Simulation summary

Compound  Space group  Case  Theory  Formation energy per atom [eV atom⁻¹]  expt.
Mg3Ga2Si3N8  P-4  -  r2SCAN+rVV10  -1.19  -
Cl1 F3 Ti1  I4mm  -  rev-vdW-DF2  -2.97  -
Ir1 Li1 Lu2  Fm-3m  -  DFT (r2SCAN)  -0.69  -
Hg1 Th1  Pm-3m  -  DFT (r2SCAN)  -0.24  -
B1 F3 Hg2 O1  Cm  -  r2SCAN+rVV10  -2.00  -
indium monosulfide  R-3m  -  DFT (r2SCAN)  -0.60  InS (Pnnm): formation enthalpy -33.6 kcal/mol (298 K, combustion calorimetry)
Al1 Ge1 K1  P4/nmm  -  r2SCAN+rVV10  -0.28  -
lithium tellurite  P21/c  -  r2SCAN+rVV10  -1.74  -
ordered BaHf0.5Ti0.5N2  P4mm  -  hybrid DFT (HSE06)  -1.38  -
2H-MoSe2  P63/mmc  -  r2SCAN+D4  -0.76  formation enthalpy -234.2 kJ/mol (powder, 298.15 K, fluorine-combustion calorimetry)
MgGeN2  I-42d  -  DFT (r2SCAN)  -0.71  -
Lu1 Mg4 N1 O4  I4/mmm  -  hybrid DFT (HSE06)  -2.51  -
O6 Pr2 Rh1 Sc1  P21/c  -  DFT-PBEsol  -2.83  -
ordered LiI0.5Br0.5  P4/nmm  -  r2SCAN+D4  -1.54  -
Ce1 Rh1 Ru1  Imma  -  DFT (r2SCAN)  -0.51  -
Al1 Bi2 Co1 O6  R3  -  r2SCAN+U  -1.77  -
tantalum oxyphosphate  P41  -  DFT (r2SCAN)  -2.77  -
Li1 N1 Ni3  Cmcm  -  DFT (r2SCAN)  -0.01  -
BaCaB8O14  Pm  -  DFT-PBEsol  -2.70  -
N2 S3 Y4  P-3m1  -  r2SCAN+rVV10  -2.03  -
tetragonal samarium vanadate  I41/amd  -  DFT (r2SCAN)  -3.28  -
ordered InSiTe1.5Se1.5  R3  -  rev-vdW-DF2  -0.31  -
K2Al2As2O7  P3  -  r2SCAN+rVV10  -2.31  -
H3 Mg1 Rh1  Pm-3m  -  DFT-PBEsol  -0.36  -
TiOF  P21/c  no spin  r2SCAN+rVV10  -3.40  -
As1 La1 O1 Rh1  P4/nmm  -  DFT (r2SCAN)  -2.17  -
tungsten(VI) oxide  I41md  -  DFT (r2SCAN)  -2.28  WO3 (monoclinic, P21/c): formation enthalpy -842.7 kJ/mol (298 K)
Ba1 Ru1 Sb3  I4mm  -  r2SCAN+rVV10  -0.59  -
Na1 P1 S4 Zn1  I-4  -  r2SCAN+rVV10  -0.74  -
Al1 B1 Sc3  Pm-3m  -  DFT-PBEsol  -0.29  -
F6 Mo1 Na3  P21/c  -  r2SCAN+U  -2.96  -
Au1 Mg1 Sn1  Pnma  -  DFT-PBE  -0.33  -